Fe4K2O7 (space group P-31m, no. 162) by Boltzmann equation in the hybrid HSE06 (remark: without scattering by spins) => max/min LTC anisotropy at 300 K (DFT-HSE06 + BTE) 1.29, LTC in the most thermally resistive direction at 300 K from the phonon Boltzmann equation at the HSE06 level 2.98 W/m-K, Tr(κ_ph)/3 at 300 K at the HSE06 level 3.57 W/m-K
MgHgTe2 (space group R3m) by Boltzmann equation in the hybrid HSE06 => max/min LTC anisotropy at 300 K (DFT-HSE06 + BTE) 1.39, LTC in the most thermally resistive direction at 300 K from the phonon Boltzmann equation at the HSE06 level 2.01 W/m-K, mean phonon Γ/ω (HSE06, 300 K) 4.0 %, mean phonon thermal conductivity at 300 K from Boltzmann transport with the HSE06 hybrid functional 2.53 W/m-K
Zn4Te3S (space group P-43m, no. 215) by Boltzmann equation in the hybrid HSE06 => max/min LTC anisotropy at 300 K (DFT-HSE06 + BTE) 1.00, LTC in the most thermally resistive direction at 300 K from the phonon Boltzmann equation at the HSE06 level 10.11 W/m-K, mean phonon Γ/ω (HSE06, 300 K) 1.7 %, mean phonon thermal conductivity at 300 K from Boltzmann transport with the HSE06 hybrid functional 10.11 W/m-K
Ta2Cu3O8 (space group P-1, no. 2) by Boltzmann equation in the hybrid HSE06 (remark: without scattering by spins) => max/min LTC anisotropy at 300 K (DFT-HSE06 + BTE) 2.53, LTC in the most thermally resistive direction at 300 K from the phonon Boltzmann equation at the HSE06 level 3.60 W/m-K, Tr(κ_ph)/3 at 300 K at the HSE06 level 6.9 W/m-K
Ga2Y4O (space group P21/m, no. 11) by Boltzmann equation in the hybrid HSE06 (remark: without scattering by electrons; metallic, and in good metals electrons carry most of the heat; the lattice part leaves out scattering by electrons, so may be too high) => max/min LTC anisotropy at 300 K (DFT-HSE06 + BTE) 1.50, smallest eigenvalue of the HSE06 κ_l tensor at 300 K 2.26 W/m-K, mean phonon thermal conductivity at 300 K from Boltzmann transport with the HSE06 hybrid functional 2.74 W/m-K
CdSe (space group P63mc) by Boltzmann equation in the hybrid HSE06 => max/min LTC anisotropy at 300 K (DFT-HSE06 + BTE) 1.20, LTC in the most thermally resistive direction at 300 K from the phonon Boltzmann equation at the HSE06 level 6.37 W/m-K, mean phonon Γ/ω (HSE06, 300 K) 2.8 %, mean phonon thermal conductivity at 300 K from Boltzmann transport with the HSE06 hybrid functional 7.20 W/m-K; vs measured: CdSe (wurtzite, P63mc): thermal conductivity = 0.09 W/(cm K), or 9 W/(m K) (300 K)
In2La2Ca2N (space group I41/amd, no. 141) by Boltzmann equation in the hybrid HSE06 (remark: without scattering by electrons; metallic, and in good metals electrons carry most of the heat; the lattice part leaves out scattering by electrons, so may be too high) => max/min LTC anisotropy at 300 K (DFT-HSE06 + BTE) 1.35, LTC in the most thermally resistive direction at 300 K from the phonon Boltzmann equation at the HSE06 level 1.46 W/m-K, Tr(κ_ph)/3 at 300 K at the HSE06 level 1.8 W/m-K
V2SnO6 (space group C2/m, no. 12) by Boltzmann equation in the hybrid HSE06 (remark: without scattering by spins, k-mesh untested) => max/min LTC anisotropy at 300 K (DFT-HSE06 + BTE) 1.42, LTC in the most thermally resistive direction at 300 K from the phonon Boltzmann equation at the HSE06 level 11.88 W/m-K, mean phonon thermal conductivity at 300 K from Boltzmann transport with the HSE06 hybrid functional 13.57 W/m-K
Cd4OS3 (space group P-43m, no. 215) by Boltzmann equation in the hybrid HSE06 => max/min LTC anisotropy at 300 K (DFT-HSE06 + BTE) 1.00, LTC in the most thermally resistive direction at 300 K from the phonon Boltzmann equation at the HSE06 level 8.14 W/m-K, mean phonon Γ/ω (HSE06, 300 K) 1.1 %, mean phonon thermal conductivity at 300 K from Boltzmann transport with the HSE06 hybrid functional 8.14 W/m-K
Zn7MgSe8 (space group F-43m, no. 216) by Boltzmann equation in the hybrid HSE06 => max/min LTC anisotropy at 300 K (DFT-HSE06 + BTE) 1.00, LTC in the most thermally resistive direction at 300 K from the phonon Boltzmann equation at the HSE06 level 12.56 W/m-K, mean relative phonon linewidth at 300 K (BTE, HSE06) 0.90 %, mean phonon thermal conductivity at 300 K from Boltzmann transport with the HSE06 hybrid functional 12.56 W/m-K, average lattice thermal conductivity at 300 K for a grain size of 20 nm (HSE06) 3.18 W/m-K
In2VO5 (space group Pna21) by Boltzmann equation in the hybrid HSE06 (remark: without scattering by spins, k-mesh untested) => max/min LTC anisotropy at 300 K (DFT-HSE06 + BTE) 1.35, LTC in the most thermally resistive direction at 300 K from the phonon Boltzmann equation at the HSE06 level 3.95 W/m-K, Tr(κ_ph)/3 at 300 K at the HSE06 level 4.77 W/m-K
GdVO4 (space group I41/amd) by Boltzmann equation in the hybrid HSE06 (remark: without scattering by spins) => max/min LTC anisotropy at 300 K (DFT-HSE06 + BTE) 1.26, LTC in the most thermally resistive direction at 300 K from the phonon Boltzmann equation at the HSE06 level 7.07 W/m-K, Tr(κ_ph)/3 at 300 K at the HSE06 level 7.7 W/m-K; vs measured: thermal conductivity = 9.63 W/(m K) (zircon, single crystal, along a, 300 K, 1.3 at% Nd)
Fe4CoZnO8 (space group F-43m, no. 216) by Boltzmann equation in the hybrid HSE06 (remark: without scattering by spins) => max/min LTC anisotropy at 300 K (DFT-HSE06 + BTE) 1.00, LTC in the most thermally resistive direction at 300 K from the phonon Boltzmann equation at the HSE06 level 18.89 W/m-K, Tr(κ_ph)/3 at 300 K at the HSE06 level 18.89 W/m-K
Gd2NaSe3 (space group Immm, no. 71) by Boltzmann equation in the hybrid HSE06 (remark: without scattering by electrons or spins, k-mesh untested; metallic, and in good metals electrons carry most of the heat; the lattice part leaves out scattering by electrons, so may be too high) => max/min LTC anisotropy at 300 K (DFT-HSE06 + BTE) 1.83, LTC in the most thermally resistive direction at 300 K from the phonon Boltzmann equation at the HSE06 level 4.65 W/m-K, Tr(κ_ph)/3 at 300 K at the HSE06 level 6.54 W/m-K
Zn7CdO8 (space group P3m1, no. 156) by Boltzmann equation in the hybrid HSE06 => max/min LTC anisotropy at 300 K (DFT-HSE06 + BTE) 1.06, LTC in the most thermally resistive direction at 300 K from the phonon Boltzmann equation at the HSE06 level 18.95 W/m-K, mean relative phonon linewidth at 300 K (BTE, HSE06) 1.00 %, Tr(κ_ph)/3 at 300 K at the HSE06 level 19.3 W/m-K
CuCd2(PO4)2 (space group P-1) by Boltzmann equation in the hybrid HSE06 (remark: without scattering by spins) => max/min LTC anisotropy at 300 K (DFT-HSE06 + BTE) 1.41, LTC in the most thermally resistive direction at 300 K from the phonon Boltzmann equation at the HSE06 level 3.31 W/m-K, mean phonon thermal conductivity at 300 K from Boltzmann transport with the HSE06 hybrid functional 4.09 W/m-K
GaSc2Te (space group Cmcm, no. 63) by Boltzmann equation in the hybrid HSE06 (remark: without scattering by electrons; metallic, and in good metals electrons carry most of the heat; the lattice part leaves out scattering by electrons, so may be too high) => max/min LTC anisotropy at 300 K (DFT-HSE06 + BTE) 3.30, LTC in the most thermally resistive direction at 300 K from the phonon Boltzmann equation at the HSE06 level 2.97 W/m-K, mean phonon thermal conductivity at 300 K from Boltzmann transport with the HSE06 hybrid functional 7.30 W/m-K, average lattice thermal conductivity at 300 K for a grain size of 20 nm (HSE06) 3.11 W/m-K
orthorhombic VCrO4 (space group Cmcm, no. 63) by Boltzmann equation in the hybrid HSE06 (remark: without scattering by spins) => max/min LTC anisotropy at 300 K (DFT-HSE06 + BTE) 1.12, LTC in the most thermally resistive direction at 300 K from the phonon Boltzmann equation at the HSE06 level 26.73 W/m-K, mean phonon thermal conductivity at 300 K from Boltzmann transport with the HSE06 hybrid functional 28.35 W/m-K
CrHgTeO6 (space group C2/c, no. 15) by Boltzmann equation in the hybrid HSE06 (remark: without scattering by spins) => max/min LTC anisotropy at 300 K (DFT-HSE06 + BTE) 2.78, LTC in the most thermally resistive direction at 300 K from the phonon Boltzmann equation at the HSE06 level 2.67 W/m-K, Tr(κ_ph)/3 at 300 K at the HSE06 level 5.36 W/m-K
β-NaFeO2-type MgSiN2 by Boltzmann equation in the hybrid HSE06 => max/min LTC anisotropy at 300 K (DFT-HSE06 + BTE) 1.14, LTC in the most thermally resistive direction at 300 K from the phonon Boltzmann equation at the HSE06 level 53.64 W/m-K, mean phonon Γ/ω (HSE06, 300 K) 0.4 %, mean phonon thermal conductivity at 300 K from Boltzmann transport with the HSE06 hybrid functional 58.52 W/m-K; vs measured: thermal conductivity = 23 W/(m K) (polycrystal, 300 K)
CrGeSbO6 (space group P42nm) by Boltzmann equation in the hybrid HSE06 (remark: without scattering by spins) => max/min LTC anisotropy at 300 K (DFT-HSE06 + BTE) 1.26, LTC in the most thermally resistive direction at 300 K from the phonon Boltzmann equation at the HSE06 level 32.06 W/m-K, Tr(κ_ph)/3 at 300 K at the HSE06 level 34.83 W/m-K
wolframite-type MnMoO4 (space group P2/c) by Boltzmann equation in the hybrid HSE06 (remark: without scattering by spins) => max/min LTC anisotropy at 300 K (DFT-HSE06 + BTE) 3.06, LTC in the most thermally resistive direction at 300 K from the phonon Boltzmann equation at the HSE06 level 1.56 W/m-K, mean phonon thermal conductivity at 300 K from Boltzmann transport with the HSE06 hybrid functional 3.10 W/m-K
Ga2AlTe3 (space group C2/m) by Boltzmann equation in the hybrid HSE06+D3 (remark: relaxed again to an a axis 7% shorter than its try's) => max/min LTC anisotropy at 300 K (DFT-HSE06 + BTE) 4.94, coherence (tunnelling) conductivity normalised to total κ_L at 300 K (HSE06 + BTE) 1.22 %, mean relative phonon linewidth at 300 K (BTE, HSE06) 0.96 %, LTC in the most thermally resistive direction at 300 K from the phonon Boltzmann equation at the HSE06 level 1.70 W/m-K, mean phonon thermal conductivity at 300 K from Boltzmann transport with the HSE06 hybrid functional 4.68 W/m-K, average lattice thermal conductivity at 300 K for a grain size of 20 nm (HSE06) 1.57 W/m-K
BiTeSe (space group C2/m, no. 12) by Boltzmann equation in the hybrid HSE06+D3 (remark: without scattering by electrons) => max/min LTC anisotropy at 300 K (DFT-HSE06 + BTE) 4.64, LTC in the most thermally resistive direction at 300 K from the phonon Boltzmann equation at the HSE06 level 0.84 W/m-K, Tr(κ_ph)/3 at 300 K at the HSE06 level 2.21 W/m-K
sarcopside-type Ni3(PO4)2 (space group P21/c) by Boltzmann equation in the hybrid HSE06 (remark: without scattering by spins) => max/min LTC anisotropy at 300 K (DFT-HSE06 + BTE) 1.70, LTC in the most thermally resistive direction at 300 K from the phonon Boltzmann equation at the HSE06 level 5.05 W/m-K, Tr(κ_ph)/3 at 300 K at the HSE06 level 7.06 W/m-K
La4Ge3 (space group I-43d, no. 220) by Boltzmann equation in the hybrid HSE06 (remark: without scattering by electrons) => max/min LTC anisotropy at 300 K (DFT-HSE06 + BTE) 1.00, LTC in the most thermally resistive direction at 300 K from the phonon Boltzmann equation at the HSE06 level 2.03 W/m-K, mean phonon thermal conductivity at 300 K from Boltzmann transport with the HSE06 hybrid functional 2.03 W/m-K
Zn4OSe3 (space group P-43m, no. 215) by Boltzmann equation in the hybrid HSE06 => max/min LTC anisotropy at 300 K (DFT-HSE06 + BTE) 1.00, LTC in the most thermally resistive direction at 300 K from the phonon Boltzmann equation at the HSE06 level 8.09 W/m-K, mean phonon Γ/ω (HSE06, 300 K) 1.4 %, mean phonon thermal conductivity at 300 K from Boltzmann transport with the HSE06 hybrid functional 8.09 W/m-K
MgCd7O8 (space group P3m1) by Boltzmann equation in the hybrid HSE06 => max/min LTC anisotropy at 300 K (DFT-HSE06 + BTE) 1.25, LTC in the most thermally resistive direction at 300 K from the phonon Boltzmann equation at the HSE06 level 9.34 W/m-K, mean relative phonon linewidth at 300 K (BTE, HSE06) 1.30 %, Tr(κ_ph)/3 at 300 K at the HSE06 level 10.1 W/m-K
Ga4CdAs4S (space group R3m, no. 160) by Boltzmann equation in the hybrid HSE06 => max/min LTC anisotropy at 300 K (DFT-HSE06 + BTE) 1.98, LTC in the most thermally resistive direction at 300 K from the phonon Boltzmann equation at the HSE06 level 10.29 W/m-K, mean phonon Γ/ω (HSE06, 300 K) 0.7 %, mean phonon thermal conductivity at 300 K from Boltzmann transport with the HSE06 hybrid functional 16.98 W/m-K
CrCuO2 (space group R-3m, no. 166) by Boltzmann equation in the hybrid HSE06 (remark: without scattering by spins) => max/min LTC anisotropy at 300 K (DFT-HSE06 + BTE) 1.17, LTC in the most thermally resistive direction at 300 K from the phonon Boltzmann equation at the HSE06 level 77.60 W/m-K, mean phonon thermal conductivity at 300 K from Boltzmann transport with the HSE06 hybrid functional 81.97 W/m-K; vs measured: thermal conductivity = 5.5 W/(m K) (polycrystal, 300 K)
Cd2AgTlSe4 (space group Cm, no. 8) by Boltzmann equation in the hybrid HSE06 (remark: k-mesh untested) => max/min LTC anisotropy at 300 K (DFT-HSE06 + BTE) 1.29, LTC in the most thermally resistive direction at 300 K from the phonon Boltzmann equation at the HSE06 level 1.25 W/m-K, mean phonon thermal conductivity at 300 K from Boltzmann transport with the HSE06 hybrid functional 1.44 W/m-K
CuSrF4 (space group I4/mcm, no. 140) by Boltzmann equation in the hybrid HSE06 (remark: without scattering by spins) => max/min LTC anisotropy at 300 K (DFT-HSE06 + BTE) 1.08, LTC in the most thermally resistive direction at 300 K from the phonon Boltzmann equation at the HSE06 level 3.52 W/m-K, mean phonon thermal conductivity at 300 K from Boltzmann transport with the HSE06 hybrid functional 3.61 W/m-K, average lattice thermal conductivity at 300 K for a grain size of 50 nm (HSE06) 2.3 W/m-K